compound & symmetry & method & remark & result & measured \\
\hline
K3Be2F7 & C222_1, #20 & r2SCAN+rVV10 & - & density 2.51 g/cm³; energy above competing phases 44 meV/atom; cohesive energy 4.73 eV/atom & - \\
SrCa7Pd2 & P4mm, #99 & r2SCAN meta-GGA & - & density 2.57 g/cm³; energy above competing phases 33 meV/atom; cohesive energy 2.76 eV/atom; states at Fermi level 0.69 per eV per atom & - \\
Cu2GeTe3 & Imm2, #44 & r2SCAN+D4 & - & density 6.09 g/cm³; energy above competing phases 14 meV/atom; states at Fermi level 0.15 per eV per atom & Cu2GeTe3 (phase not stated): density 5.92 g/cm³ \\
FeRuSi & P-3m1, #164 & DFT (PBE) & - & largest atomic moment 2.91 μB; magnetisation 0.68 T; size of the spin polarisation at Fermi level 2 %; lead of parallel spins over the best other order 10 meV per magnetic atom & - \\
SrLaNi4P4 & P4/mmm, #123 & PBEsol, quasi-harmonic to first order & - & mean linear thermal expansion at 300 K by PBEsol 19.3 10⁻⁶/K; mean Grüneisen parameter at 300 K by PBEsol 2.25; thermal pressure coefficient at 300 K by PBEsol 5.77 MPa/K & - \\
K3AgCl4 & R3m, #160 & r2SCAN+rVV10 & without LO-TO splitting & top optical phonon 199 cm-1 & - \\
CdGa2Ge2Te2Br2 & P-3m1 & r2SCAN+D4 & - & net moment 0.00 μB/atom & - \\
Ca2TaN3 & C2/m, #12 & DFT-LDA & - & density 6.84 g/cm³ & - \\
BaZnIn3 & I4mm, #107 & anisotropic Eliashberg theory in PBEsol & - & superconducting temperature by anisotropic Eliashberg theory 0.2 K & - \\
AuSiAs & Pca2_1, #29 & r2SCAN meta-GGA & - & net moment 0.00 μB/atom & - \\
K2SO4 & Pnma & r2SCAN meta-GGA & - & calculated band gap 6.29 eV & - \\
Cr2Be3B & P6_3/mmc, #194 & r2SCAN meta-GGA & - & largest atomic moment 1.21 μB; magnetisation 0.00 T; size of the spin polarisation at Fermi level 0.0 %; lead of parallel spins over the best other order -12 meV per magnetic atom & - \\
RbCd2Bi2 & I4/mmm, #139 & r2SCAN+rVV10, from the optical spectrum & - & plasma energy of the free electrons 3.25 eV & - \\
Rb2Au3GeAs & R3m, #160 & HSE06 hybrid DFT & - & calculated band gap 0.00 eV & - \\
SrZnSi & P63/mmc & DFT (PBEsol) & - & phonon-limited resistivity at 300 K along the best direction 42.73 μΩ cm; ratio of the highest to the lowest resistivity by direction 3.99; phonon-limited resistivity at 77 K by Ziman's formula 8.33 μΩ cm; rise of the phonon-limited resistivity with temperature at 300 K 0.37 % per K; Drude lifetime of the electrons at 300 K 18.0 fs; plasma energy in PBEsol 2.19 eV & - \\
Li2Se & Pnma & r2SCAN+D4 & - & energy of formation -1.38 eV/atom & Li2Se (Fm-3m): formation enthalpy -425.8 kJ/mol (electrochemistry and calorimetry) \\